| Compound | Space group | Case | Theory | Result | measured |
|---|---|---|---|---|---|
| CaOsS3 | Pm-3m | - | DFT (PBE) | formation energy per atom -0.33 eV atom⁻¹ | - |
| forsterite (magnesium orthosilicate) | - | under uniaxial strain of -1.6% in the [100] direction | r2SCAN meta-GGA | a 9.998 Å; unit cell dimension b 5.987 Å; lattice parameter c 4.759 Å; ρ_calc 3.280 g/cm^3; mean NN distance 1.751 Å; minimum first-shell distance around Si 1.617 Å | Mg2SiO4 (olivine, Pnma): a = 4.756, b = 10.198, c = 5.983 Å (single crystal, 300 K, single-crystal X-ray diffraction, on the paper's own axes); unstrained Mg2SiO4 (forsterite, Pnma): density = 3.2 g/cm³ (specific gravity) |
| CdH2O2 | - | 2D slab | DFT (PBEsol) | calculated energy band gap 2.19 eV | - |
| YHf2Zr | No. 25 | under uniaxial strain of +1.2% in the [001] direction | revPBE | N(E) within ~0.2 eV of E_F 0.883 states/eV per atom; mean carrier speed at the Fermi energy 2.698 10⁵ m/s; elastic strain energy 1.225 meV atom⁻¹; uniaxial normal stress (compression negative) 1.279 GPa | - |
| SnSSe | - | sheet | GLLB-SC | CBM effective mass 0.36 m_0 | - |
| Ni6In2BiSb | Pmm2 | +0.5% biaxial strain in the (100) plane | r2SCAN meta-GGA | d_max from Sb to its first coordination shell 2.720 Å; strain perpendicular to the (100) plane -0.491 % | - |
| MgO | Fm-3m | - | PET-OMat-S (machine-learned potential) | maximum phonon frequency at Γ (simulation cell) 550.6 cm^-1 | - |
| LiAlSn2As4 | No. 82 | external pressure of 3 GPa | DFT (PBE) | harmonic mean of the directional hole effective masses 0.178 m_0 | - |